Computed values

With HSE, we obtain for monoclinic barium bismuth oxide (C2/m) a lattice constant a of 10.61 Å, a lattice constant b of 6.138 Å, a lattice constant c of 6.185 Å, a density of 7.968 g/cm³, a mean distance to the nearest neighbour of 2.246 Å and a β of the conventional cell of 125.3 °. Measurements on it find a = 6.182, b = 6.136, c = 8.663 Å (monoclinic distorted perovskite, ceramic, 300 K, X-ray powder diffraction, on the paper's own axes). Measurements on BaBiO3 (orthorhombic) find a density of 7.88 g/cm³.

Calculations on a (10-10) film of Ti3In (about 10 Å thick, with Al for the outermost In) with GGA-PBEsol yield a computed band gap of 0.0 eV.

With HSE, we obtain for W5RuPt4 (P4/mmm) (remark: doubtful: it includes the strain energy of another functional's geometry) an energy of formation of -0.2 eV/atom.

Calculations on Zn(Ga) (site 2 of 2) in In3GaO6 (R-3) (sublattice concentration 1/4) with HSE yield a computed widest gap near the Fermi level of 2.163 eV, a computed gap between filled and empty levels of 0.483 eV, a net spin moment of the cell of 1 μB and a largest spin moment on one atom of 0.113 μB.